Computed values

1. a-InZnO (In:Zn = 5:1), In atom (bonded to 6 O at 2.06 to 2.35 Å), quenched structure 1, no defects: LAK on r2SCAN geometries (remark: such values missed their lab check, which had only other elements; a learned potential made the glass) C_Q(¹¹⁵In) 158 MHz
2. gaseous gallium monochloride (GaCl), Cl atom (bonded to Ga), single molecule in vacuum: RPBE ΔSCF on r2SCAN+rVV10 geometries (remark: its lab check passed, but lacked some of these elements) Cl 2p3/2 CEBE (vs. vacuum, calibrated to one measured line) 204.90 eV, Cl 2p3/2 binding energy shift relative to Cl bonded to H in gas-phase HCl -2.49 eV
3. Sb_Ge point defect in unsupported puckered 2D GeSe: HSE06 (remark: one charge is never the lowest in HSE06 (negative U); such values missed their lab check) ε(0/1+) − Ev 1.08 eV, Ec − ε(0/1+) 0.82 eV, vacuum-aligned ε(+1/0) -4.03 eV, ε(1-/0) − Ev 1.00 eV, Ec − ε(1-/0) 0.91 eV, vacuum-aligned ε(0/-1) -4.12 eV
4. gaseous Ta(NtBu)Br2⁺, singlet, cation of: dibromo(tert-butylimido)tantalum: ωB97X-D3(BJ) d(Ta–N) 1.714 Å, centre-to-ligand Ta–Br distance 2.377 Å, bond angle ∠(Br–Ta–Br) 110 degrees, angle Br-Ta-N 105 degrees
5. gas-phase reaction SiH2(NMe2)2 + NH3 → SiH(NH2)(NMe2)2 + H2: r2SCAN-D4//PBE0-D3(BJ) (remark: not checked against measurements; the barrier from the reactants' complex may be much higher) one-step enthalpic barrier at 298 K, measured from the isolated reactants 126.6 kJ mol⁻¹
6. clean monoclinic HfO₂(001) slab, F atom (bonded to Hf of the surface; accepting an H bond from O) of reacted HF (split into F (on Hf) and H (on O)), surface coverage 0.95 nm⁻²: r2SCAN ΔSCF on r2SCAN+rVV10 geometries (remark: not checked against measurements; the surface is metastable, as it has a lower form; other products may be lower) F 1s binding energy shift relative to F bonded to H in gas-phase HF -3.82 eV, F 1s BE shift, initial-state part (reference: F bonded to H in gas-phase HF) -0.29 eV, screening contribution to the F 1s binding energy shift with respect to F bound to H in gaseous HF -3.53 eV
7. Al₃Zr (zirconium trialuminide) (#139), Al-Zr divacancy, D0_23 structure: PBEsol + transition-state theory with r2SCAN vibrations (remark: the same calculation in r2SCAN missed its lab check on diffusion in compounds; a lower path may exist) log10(D_defect,c / cm² s⁻¹) at 300 °C -24.2
8. W(NtBu)2(NMe2)2 adsorbed on Si(111), with one H on each top Si atom, undissociated, 0.65 molecules/nm²: r2SCAN+rVV10 shortest non-bonded adsorbate H to surface H distance 2.38 Å
9. cyclo[SiSiSi]* on Ir(111): rev-vdW-DF2 (remark: this method missed its lab check; an adsorbate's atoms are at most weakly bonded to each other) energy of formation from SiH₄(g) and H₂(g) -4.45 eV
10. LiPdAl₂ (#225): r²SCAN lattice parameter a 6.064 Å [experiment: a = 6.046 Å (diffraction)]
11. the 180° domain wall on (21-30) in wurtzite BeO, an IDB* with a kink every 2½ cells, whose step moves those kinks, at +4% biaxial strain across the polar axis: PBEsol (remark: not checked against measurements) areal energy density of the domain wall 207.1 mJ/m², Ea for one-step motion of the whole domain wall, per unit area 149.2 mJ/m², polarization difference across the domain wall 225.5 μC cm⁻²
12. amorphous In-Ga-Zn-O (In:Ga:Zn = 1:2:1), O atom (neighbours Ga at 1.80 Å (which has 3 O), Zn at 1.94 Å (4 O), In at 2.17 Å (6 O); 2.84 Å from the defect) at an O vacancy (charge +1; the missing O was bonded to 3 Ga; nearest metals Ga at 1.8 Å, Ga at 1.8 Å, Ga at 2.4 Å, Ga at 3.3 Å and Zn at 3.4 Å): LAK on r2SCAN geometries (remark: not checked against measurements; a learned potential made the glass; this form is never the stable one in HSE06) isotropic ¹⁷O hyperfine constant a_iso -43.1 MHz, principal value of A(¹⁷O) with the smallest magnitude -29.6 MHz, principal ¹⁷O HFCC (middle in magnitude) -30.3 MHz, ¹⁷O hyperfine principal value (largest in magnitude) -69.3 MHz
13. fluorine-passivated wurtzite ZnO(101̄0) with 11.9 fluorine atoms per nm², reaction Zn* + F* + CH3COOH(g) → Zn(CH3COO)* + HF(g) at a top Zn atom (originally bonded to 4 F and 1 O), A = 1.34 nm² per surface cell: rev-vdW-DF2//r2SCAN+rVV10 (remark: not checked against measurements; the surface is metastable, as it has a lower form) reaction energy of ligand uptake -0.28 eV
14. the gas-phase reaction MoO2Br2 + Si(OH)(CH3)(OSiH3)2 → MoO2(OSi(CH3)(OSiH3)2)Br + HBr, second reactant: a molecular model of a silanol beside a methyl; surface modeled: a low-k organosilicate: ωB97M-V//ωB97X-D3(BJ) Eckart tunnelling factor κ at 100 °C for the highest TS 1.3, Eckart tunnelling factor κ at 200 °C for the highest TS 1.2, Eckart tunnelling factor κ at 300 °C for the highest TS 1.1, Eckart tunnelling factor κ at 400 °C for the highest TS 1.1
15. bare Mo(110) surface, reaction SiMe2(nOct)(NMe2) → C12H28NSi* + H* (by C-H scission; SiMe2(nOct)(NMe2) = (dimethylamino)dimethyl(octyl)silane), in-plane cell area 1.54 nm², pressure of the gas 10 Pa: transition-state theory on rev-vdW-DF2//r2SCAN+rVV10 (remark: this method missed its lab check on sticking probabilities; assumes that the H is carried off; crowded by its periodic images) log10 of net reaction events per site per second at 150 °C, disregarding competing reactions 4.2, log10 of net reaction events per site per second at 250 °C, disregarding competing reactions 4.2, log10 of net reaction events per site per second at 350 °C, disregarding competing reactions 4.2, log10 of net reaction events per site per second at 450 °C, disregarding competing reactions 4.1
16. the gas-phase reaction Al(NMe2)(OH)2 → Al(NMe2)(OH) + OH: CCSD(T)//PBE0-D3(BJ) (remark: not checked against measurements) BDE at 298 K 538.0 kJ mol⁻¹
17. unsupported (001) nanosheet comprising 2 cationic layers of m-ZrO₂ (P21/c), after adsorption of 2 H₂O per 27 Å² on each of the two surfaces: r2SCAN+rVV10 (remark: not checked against measurements) mean bond length in cation plane 1 from each surface, averaged over both sides 2.146 Å
18. In₂O₃ with an amorphous structure, In atom (bonded to 6 O; 3.82 Å from the defect) at an O vacancy holding one H (charge +1; as H on metal; the missing O was bonded to 3 In; nearest metals In at 2.1 Å, In at 2.3 Å, In at 3.1 Å, In at 3.7 Å and In at 3.9 Å): r²SCAN (remark: not checked against measurements; a learned potential made the glass; includes a lasting rearrangement of the glass; without the cell's charged background, about 0.2 eV higher per unit of positive charge; with the core hole its sign may differ) In 1s BE shift (initial state only) vs. mean In BE of the defect-free film 0.12 eV, initial-state ΔBE(In 1s) vs. the same atom without the defect 0.02 eV
19. zinc-blende Si₀.₅Ge₀.₅, interstitial palladium atom (Pdᵢ), ordered alloy, lowest-energy configuration along the migration path: HSE06 (remark: not checked against measurements) V_rel (q = 0) 10.0 Å^3
20. Mg in place of one Ir atom 0.3 Å below the Al/Ir-terminated IrAl(110) surface: BEEF-vdW on rescaled rev-vdW-DF2 geometries (remark: the same calculation in rev-vdW-DF2 missed its lab check on pure metals) substitution energy E_sub (Mg on the Ir site, elemental solid reference states) 0.39 eV, energy of the impurity at this site relative to the same kind of site 4.4 Å deep (negative means more stable here) -1.56 eV
21. amorphous InGaZnO₄ surface with an OH density of 6.9 nm⁻², tetrakis(dimethylamido)hafnium adsorbed on a full inhibitor layer of butanethiol (bound by BuSH + OH* → C4H9S* + H2O; 5.2 per nm²), less one molecule per cell,, in-plane cell area 1.16 nm², pressure of the gas 10 Pa: transition-state theory on r2SCAN+rVV10 (remark: not checked against measurements; one patch of a glass that a learned potential made; the slab has a lower form; with estimated vibrations) log10(equilibrium coverage) of the molecularly adsorbed species at 250 °C, as a fraction of sites and with reactions neglected -9.7
22. amorphous SiO₂ surface with an OH density of 4.1 nm⁻², reaction [C5H13O2Si]* + Ru(chd)(CO)3 → [C5H13O2Si]Ru(chd)(CO)2* + CO (Ru(chd)(CO)3 = tricarbonyl(1,3-cyclohexadiene)ruthenium) at a full inhibitor layer of trimethoxy(propyl)silane (bound by Si(nPr)(OMe)3 + H* → SiC5H13O2* + CH4O; 2.8 per nm²), less one molecule per cell,, slab cell with a surface area of 1.45 nm²: ωB97M-V//r2SCAN+rVV10 (remark: not checked against measurements; one patch of a glass that a learned potential made; the separated products may be too high; the slab has a lower form) overall energy change of reaction from isolated reactants to isolated products 0.65 eV
23. orthorhombic antipolar HfO₂ (space group No. 61, Pbca) containing zirconium on 25% of its cation sites, fully relaxed, single Hf₂₄Zr₈O₆₄ SQS: r2SCAN+rVV10 ECN(Zr) 6.8, average bond length of Zr 2.147 Å, ECN(Hf) 6.9, average bond length of Hf 2.135 Å, ECN(O) 3.5, average bond length of O 2.136 Å
24. dissociation of adsorbed CH₃N(CH₃)CH₂C(CH₃)O into adsorbed CH₃N(CH₃)CHC(CH₃)O and an adsorbed H atom on Ni-terminated δ-Ni₂Si(100) (axes b < a < c): rev-vdW-DF2 (remark: not checked against measurements) reaction energy for separately adsorbed reactants and products -0.02 eV
25. gas-phase dissociative electron attachment e⁻ + TaCl4(NHtBu) → TaCl4⁻ + NHtBu: r2SCAN-D4//ωB97X-D3(BJ) (remark: not checked against measurements; a ground state's spin is unsure) 0 K thermochemical threshold energy 1.67 eV
26. Y-doped t-ZrO₂ (P42/nmc, 6.25% cation substitution, 1.56% of O sites vacant for charge compensation, dopants filling successive cation planes normal to the polar-phase c axis), Zr₃₀Y₂O₆₃ supercell, cell shape and volume relaxed to zero stress: r2SCAN+rVV10 shortest pseudocubic lattice parameter 5.097 Å, intermediate pseudo-cubic cell parameter 5.101 Å, longest edge of the pseudocubic cell 5.185 Å
27. a 4-layer stack of GaS in AbbA BccB AbbA BccB stacking, sites lettered from the bottom, anions in capitals: rev-vdW-DF2 with spin-orbit coupling (remark: not checked against measurements) projected weight of the lowest-energy conduction band state on layer 1 from the bottom 20 %, projected weight of the lowest-energy conduction band state on layer 2 from the bottom 31 %, projected weight of the lowest-energy conduction band state on layer 3 from the bottom 30 %, projected weight of the lowest-energy conduction band state on layer 4 from the bottom 18 %
28. alpha-Al2O3 (R-3c), Cr on Al's site, net spin 2 μB at charge +1 and 3 μB at charge 0: DD-r2SCAN (remark: such values missed their lab check) energy released on relaxing charge state +1 from the equilibrium geometry of charge state 0 to its own 1.18 eV, S (q = +1, from the q = 0 geometry) 13, energy of the effective phonon mode at charge +1, 1D configuration coordinate for the +1/0 transition 85 meV, energy released on relaxing charge state 0 from the equilibrium geometry of charge state +1 to its own 1.24 eV, S (q = 0, from the q = +1 geometry) 14, energy of the effective phonon mode at charge 0, 1D configuration coordinate for the +1/0 transition 86 meV
29. decomposition CH₃C(O)CHC(CH₂)O* → CH₂C(O)CHC(CH₂)O* + H* over Si-terminated PtSi(011), indexed with b < a < c: optB88-vdW//rev-vdW-DF2 (remark: not checked against measurements) reaction energy for separately adsorbed reactants and products -0.30 eV
30. isolated neutral Sb–Re atom pair, lowest electronic state found, relative to the separated-atom limit: scalar-relativistic r2SCAN (remark: not checked against measurements; lacks spin-orbit coupling, which matters here) interatomic potential at 1.1 Å 192.4 eV, interatomic potential at 1.2 Å 125.5 eV, interatomic potential at 1.3 Å 82.40 eV, interatomic potential at 1.4 Å 54.69 eV, interatomic potential at 1.5 Å 35.67 eV, interatomic potential at 1.6 Å 22.86 eV
31. wurtzite AlN with B on 4.17% of the cation sites and Lu on 4.17% of the cation sites, stress-free, one quasi-random Al44B2Lu2N48 cell: r2SCAN+rVV10 Q_Bader(Al), mean 2.50 e, Q_Bader(B), mean 2.18 e, Q_Bader(Lu), mean 1.92 e, Q_Bader(N), mean -2.46 e
32. initially bare Cu(100), after adsorbing 3.9 N per nm², reaction 1/2 N2(g) → N(surface), 1.01 nm² cell: RPBE//r2SCAN+rVV10 (remark: r2SCAN+rVV10 missed its lab check) cumulative average reaction energy up to this coverage, starting from zero 0.85 eV, ΔEr averaged over the coverage interval starting at 1.0 nm⁻² and ending at this coverage 0.80 eV